ordered AlP0.2As0.6Sb0.2 (C2), C2 site ordering, fraction of unlike pairs = 50% | MACE-MPA-0 (machine-learned potential) | volume: 24 Å³/atom
Ni3Zn (I4/mmm) | PBEsol+DMFT | largest lasting moment of a d shell in the paramagnet: 0.220 μB | largest instantaneous moment of a d shell: 0.995 μB | mass enhancement of the quasiparticles: 1.949
Ba5Ga6 (P-6m2), fixed Ba5Al6 cell | DFT-PBEsol | density of states within about 0.4 eV of the Fermi level: 0.616 states/eV per atom | shear modulus (Hill average): 17.29 GPa | Young's modulus (Hill average): 41.88 GPa | elastic constant C11: 50.48 GPa | elastic constant C12: 8.86 GPa | elastic constant C13: 13.32 GPa
C24H56BiI9N4 (P-1) | DFT (r2SCAN) (remark: doubtful: the cell isn't fully relaxed) | hole mass (harmonic mean over directions): 2.829 m_e
CaPdSn6 (P4/mmm) | PET-OMAD-S (machine-learned potential) | lowest optical phonon at the zone centre (negative if imaginary): 27.46 cm⁻¹
ordered Au2Cd0.5Hg0.5Br4 (Amm2) | DFT (r2SCAN) | density: 6.519 g/cm³
TiTaCo (Fmmm) | PBEsol+DMFT | calculated band gap: 0.0 eV
RuPtCuAl (F-43m) | hybrid DFT (HSE06) (remark: doubtful) | spin polarisation near the Fermi level: -47.74 % | largest spin moment on one atom: 1.602 μB
C22H32Se4 (P-1) | r2SCAN+D3(BJ) | bulk modulus: 11 GPa
V3Cr3RhGa (R3), on the lattice of V3Mo3RhGa | DFT (r2SCAN) (remark: doubtful) | mean distance to the nearest neighbour: 2.485 Å | mean distance from the Cr site to its 14 nearest neighbours: 2.820 Å
CaFeO2 (P4/mmm), at 4 GPa | DFT-PBEsol | spin polarisation near the Fermi level: -56.14 % | largest spin moment on one atom: 2.552 μB
Ca6SO2F6 (P-31m) | HSE06+D3(BJ) | bulk modulus: 88 GPa
cubic antiperovskite Ca3SnO | r2SCAN50 | calculated band gap: 2.4 eV
InGa3Sb3As7 (R3m) | PET-MAD-S 1.6 (machine-learned potential) (remark: without LO-TO splitting) | top optical phonon: 274 cm-1
Pb2AlNbO6 (Fm-3m), uniaxially strained by +2.4% along [110] | HSE06+BSE | refractive index at 589 nm with excitons: 2.645
InBi (Fm-3m) | HSEsol | volume: 29 Å³/atom; vs measured: InBi (P4/nmm): volume = 29.88 Å³/atom (diffraction)
C4S6 (P21/c) | DFT (LDA) (remark: doubtful: it includes the strain energy of another functional's geometry) | energy of formation: 0.3 eV/atom
Pd2Ni3GeSi3 (Amm2), applied [010]–[100] shear of +3.6% | DFT (r2SCAN) | mean distance to the nearest neighbour: 2.380 Å | shortest distance from Ge to its first shell of neighbours: 2.557 Å | longest distance from Ge to its first shell of neighbours: 2.817 Å
Ti3Ir2PdGaAl2 (Amm2) | PET-MAD-S 1.6 (machine-learned potential) | shear modulus (Hill average): 83.51 GPa | Young's modulus (Hill average): 213.9 GPa | Poisson's ratio (Hill average): 0.281 | longitudinal speed of sound in a polycrystal: 5.474 km/s | transverse speed of sound in a polycrystal: 3.024 km/s | elastic Debye temperature: 403.9 K
ullmannite-type IrBiSe, [111] axis strained by +1.6%, remaining dimensions unchanged | DD-r2SCANH | calculated band gap: 0.9 eV
SrCu2Se4 (I41/a), +1.2% biaxial strain in the (001) plane | PET-OMat-S (machine-learned potential) | energy relative to the unstrained cell: 1.877 meV/atom | mean in-plane stress, positive in tension: 1.006 GPa
lithium metaaluminate (LiAlO2) (I-42d) | DFT (r2SCAN) | density: 2.724 g/cm³ | mean distance to the nearest neighbour: 1.821 Å | lattice constant a: 4.394 Å | lattice constant c: 8.326 Å | mean distance from the Li site to its 4 nearest neighbours: 1.986 Å; vs measured: LiAlO2 (γ, P41212): density = 2.55 g/cm³
TaCoSi (F-43m) | DFT (r2SCAN) | shear modulus (Hill average): 124.8 GPa | Young's modulus (Hill average): 314.9 GPa | energy relative to the Pnma structure: 62.18 meV/atom | Poisson's ratio (Hill average): 0.261 | longitudinal speed of sound in a polycrystal: 6.163 km/s
ordered Mg0.25Cd0.25Zn0.5O (Pmm2) | MACE-MPA-0 (machine-learned potential) | energy of formation: -1.7 eV/atom
FeCo2Ni (I-4m2) | DFT (LDA) | volume: 10 Å³/atom
Cd5HgSe4Te2 (P3m1) | SOGGA | volume: 30 Å³/atom
Ti2Nb4Ni9 (P-1) | hybrid DFT (HSE06) (remark: doubtful: it includes the strain energy of another functional's geometry) | energy relative to the Cm order: -0.218 meV/atom
YSb (P4/mmm) | DFT (r2SCAN) | volume: 28 Å³/atom; vs measured: YSb (Fm-3m): volume = 29.28 Å³/atom (diffraction)
PbGe2C (P3m1), fixed SnGe2C cell | r2SCAN+rVV10 | mean distance to the nearest neighbour: 2.223 Å | mean distance from the Pb site to its 4 nearest neighbours: 2.900 Å
ordered SrHf0.5Ti0.5O3 (P4/mmm) | evGW@r2SCAN | onset of strong absorption (10 per μm): 5.915 eV | reflectance at 589 nm: 10.88 % | refractive index at 589 nm: 1.985 | extinction coefficient at 589 nm: 0.000 | refractive index at 193 nm: 2.664 | extinction coefficient at 193 nm: 0.399
Si3C4 (C2/m) | hybrid DFT (HSE06) | mean electron mass: 0.39 m_e
NaAgTa2N4 (P1), at 2 GPa | DFT (r2SCAN) | lattice constant a: 5.790 Å | lattice constant b: 5.800 Å | lattice constant c: 11.47 Å | density: 7.662 g/cm³ | mean distance to the nearest neighbour: 2.043 Å | shortest distance from Na to its first shell of neighbours: 2.358 Å